DFT results

We ran PBE on BiMn2ScO6 (space group R3) and found that its cell volume per atom is 11.9 Å3/atom. When ZnGaInO<sub>4</sub> (space group No. 160) (-1.5% strain applied along the [0001] axis) is calculated with PBEsol, the cell volume per atom is 11.7 Å3/atom. When RuCoNi2Si8 (space group P2/m) is calculated with LAK, the cell volume per atom is 13.5 Å3/atom. We ran rigid-ion Morse (force field) on MgZnO2 (space group R-3m) and found that its cell volume per atom is 9.3 Å3/atom. We ran PET-MAD-S 1.6 (machine-learned potential) on AlInN2 (space group Cm) (+0.75% biaxial strain in the (001) plane) and found that its cell volume per atom is 12.9 Å3/atom. We ran SevenNet-0 (machine-learned potential) on TaOTe (space group Cmmm) (remark: doubtful: it relaxed to a cell whose proportions differ from the given one's by over 8%) and found that its cell volume per atom is 18.2 Å3/atom. We ran PBEsol on Ag<sub>3</sub>Au<sub>3</sub>Sb<sub>2</sub> (space group No. 187) and found that its cell volume per atom is 18.8 Å3/atom. We ran SevenNet-l3i5 (machine-learned potential) on Fe<sub>2</sub>BiScO<sub>6</sub> (space group No. 146) and found that its cell volume per atom is 12.1 Å3/atom. We ran PET-OMat-S (machine-learned potential) on Be<sub>2</sub>KBO<sub>3</sub>F<sub>2</sub> (space group No. 155) (pressure: 15 GPa) and found that its cell volume per atom is 8.8 Å3/atom. Measurements on Be2KBO3F2 (R32) at ambient pressure find a volume of 11.78 Å³/atom (diffraction). When BiSnCuAg (space group No. 25) is calculated with PET-OMat-S (machine-learned potential), the cell volume per atom is 23.1 Å3/atom. We ran r2SCAN on PbAg<sub>2</sub>GeO<sub>4</sub> (space group No. 40) and found that its cell volume per atom is 15.1 Å3/atom. When TiMoC (space group P3m1) (-2.4% biaxial strain in the (10-10) plane) is calculated with PET-OMat-S (machine-learned potential), the cell volume per atom is 12.3 Å3/atom.